We ran HSE06 on orthorhombic B4 Ni1 Zr1 (No. 65) and found that its DOS near EF (about ±0.4 eV) is 0.222 states/eV per atom.

We ran rVV10 on Cr substituting for Mo (next to 3 S and 3 Se) in TaMoS3Se (P1) (1 in 4) and found that its DOS near EF (about ±0.4 eV) is 0.475 states/eV per atom, its spin polarisation in the vicinity of the Fermi level is -12.01 %, its total spin magnetic moment of the cell is 1.277 μ_B and its maximum site-projected spin moment is 1.448 μ_B.

We ran HSE06 on tetragonal Sn1 Te2 (No. 139) and found that its DOS near EF (about ±0.4 eV) is 0.491 states/eV per atom.

When the point defect Cd_In in cubic In1 Rh7 (No. 225) (1 out of 4) is calculated with PBEsol, the DOS near EF (about ±0.4 eV) is 1.094 states/eV per atom.

When Ge substituting for Ga in Ag6ZnGa (P4/mmm) (1 in 4) is calculated with HSE12, the DOS near EF (about ±0.4 eV) is 0.250 states/eV per atom.

We ran PBEsol on TaVMoRu (P4mm) (remark: doubtful: the average over energy may be far from the value at the Fermi level itself, and can even change the other way) and found that its DOS near EF (about ±0.4 eV) is 0.613 states/eV per atom.

We ran PBEsol on the point defect Pt_Ni (site 3 of 4) in tetragonal Ni7 Pd1 (No. 123) (7.14% Pt substitution) and found that its DOS near EF (about ±0.4 eV) is 1.498 states/eV per atom, its spin polarisation in the vicinity of the Fermi level is -60.63 %, its total spin magnetic moment of the cell is 9.181 μ_B and its maximum site-projected spin moment is 0.713 μ_B.

We ran rVV10 on the point defect In_Al (3-fold site) in hexagonal Al5 Ba3 (No. 194) (1 out of 20) and found that its DOS near EF (about ±0.4 eV) is 0.507 states/eV per atom.

We ran LDA on Ta substituting for V (6-fold site) in Mo2V2STe7 (P3m1) (1 in 6) and found that its DOS near EF (about ±0.4 eV) is 0.483 states/eV per atom, its spin polarisation in the vicinity of the Fermi level is -6.93 %, its total spin magnetic moment of the cell is 3.919 μ_B and its maximum site-projected spin moment is 0.880 μ_B.

We ran r2SCAN on the neutral point defect V_Cr in orthorhombic Cr1 Fe1 Ir2 (No. 25) (32 atoms per supercell) (remark: doubtful: the cells may be in different spin or electronic states, so their differences needn't come from the stated change) and found that its DOS near EF (about ±0.4 eV) is 0.887 states/eV per atom.

When B substituting for O (site 2 of 2) in Ba2Ir3O9 (I23) (1 in 18) is calculated with r2SCAN+SOC, the DOS near EF (about ±0.4 eV) is 0.463 states/eV per atom.

We ran r2SCAN on the neutral point defect Pt_Fe in tetragonal Fe1 Ni3 Pt4 (No. 139) (32 atoms per supercell) and found that its DOS near EF (about ±0.4 eV) is 0.900 states/eV per atom, its spin polarisation in the vicinity of the Fermi level is -55.55 %, its total spin magnetic moment of the cell is 27.2 μ_B and its maximum site-projected spin moment is 3.457 μ_B.

We ran HSE06 on Ti substituting for Zr in Zr2V3Ru (P63/mmc) (1 in 12) and found that its DOS near EF (about ±0.4 eV) is 0.657 states/eV per atom.

When the neutral point defect Se_Ag in tetragonal Ag4 Se5 Sn1 (No. 87) (40 atoms per supercell) is calculated with r2SCAN, the DOS near EF (about ±0.4 eV) is 0.401 states/eV per atom.

When Zn substituting for In in Au5InGe (P4/mmm) (1 in 4) is calculated with r2SCAN+SOC, the DOS near EF (about ±0.4 eV) is 0.309 states/eV per atom.

When the point defect Ir_Ru (site 2 of 2) in tetragonal Nb1 Ru3 (No. 139) (1 out of 24) is calculated with HSE06, the DOS near EF (about ±0.4 eV) is 0.750 states/eV per atom.

We ran BEEF-vdW on Ge substituting for Al (site 2 of 3) in Ba7Al10 (R-3m) (1 in 20) and found that its DOS near EF (about ±0.4 eV) is 0.512 states/eV per atom.

When a neutral Sr vacancy in SrRhGe2Si (I4mm) (45-atom cell) is calculated with HSE06, the DOS near EF (about ±0.4 eV) is 0.335 states/eV per atom.

When a neutral N vacancy in Y4SnN2S (P-6m2) (32-atom cell) is calculated with r2SCAN, the DOS near EF (about ±0.4 eV) is 0.382 states/eV per atom.

We ran LDA on AgZnIn (P3m1) and found that its DOS near EF (about ±0.4 eV) is 0.339 states/eV per atom.

We ran LDA on the neutral point defect V_Te (site 4 of 7) in trigonal Se1 Te7 Ti1 Zr3 (No. 156) (36 atoms per supercell) and found that its DOS near EF (about ±0.4 eV) is 0.537 states/eV per atom.

When Pb substituting for In in Nb3In (Pm-3n) (1 in 8) is calculated with OFR2, the DOS near EF (about ±0.4 eV) is 1.280 states/eV per atom.

When the point defect P_C (next to 3 Ta and 3 Ti) in trigonal C3 Ta1 Ti2 (No. 164) (1 out of 12) is calculated with rev-vdW-DF2, the DOS near EF (about ±0.4 eV) is 0.269 states/eV per atom.

When L10 CoPt (No. 123) is calculated with r2SCAN, the DOS near EF (about ±0.4 eV) is 0.836 states/eV per atom, the spin polarisation in the vicinity of the Fermi level is -63.52 % and the maximum site-projected spin moment is 2.177 μ_B. When CoPt (P4/mmm) is measured, the ordered moment is 1.7 μB (for Co, on a powder).

We ran AM05 on a neutral H interstitial in Pd3S8 (R-3) (33-atom cell) and found that its DOS near EF (about ±0.4 eV) is 0.476 states/eV per atom.

We ran v2-sregTM on the neutral point defect V_Si (site 7 of 7) in monoclinic C2 Si7 Sn1 (No. 8) (30 atoms per supercell) and found that its DOS near EF (about ±0.4 eV) is 0.116 states/eV per atom.

When La3Cu4P4 (Immm) is calculated with r2SCAN, the DOS near EF (about ±0.4 eV) is 0.366 states/eV per atom.

When the neutral point defect V_Sc in tetragonal As2 Sc1 Ti3 (No. 107) (30 atoms per supercell) is calculated with PBEsol, the DOS near EF (about ±0.4 eV) is 0.911 states/eV per atom.

When a neutral Mo vacancy in Mo2P3 (P-6m2) (35-atom cell) is calculated with v2-sregTM, the DOS near EF (about ±0.4 eV) is 0.297 states/eV per atom.

When orthorhombic Ba1 Bi4 Ca1 Mg4 (No. 65) is calculated with PBEsol+D3, the DOS near EF (about ±0.4 eV) is 0.113 states/eV per atom.

When a neutral Cu-on-Pt antisite in PtNiCuAl3 (P3m1) (36-atom cell) is calculated with PBEsol, the DOS near EF (about ±0.4 eV) is 0.267 states/eV per atom.

When a neutral B interstitial in Nb2FeB2 (P4/mbm) (30-atom cell) is calculated with GAM, the DOS near EF (about ±0.4 eV) is 0.392 states/eV per atom, the spin polarisation in the vicinity of the Fermi level is 1.93 %, the total spin magnetic moment of the cell is 11.92 μ_B and the maximum site-projected spin moment is 2.309 μ_B.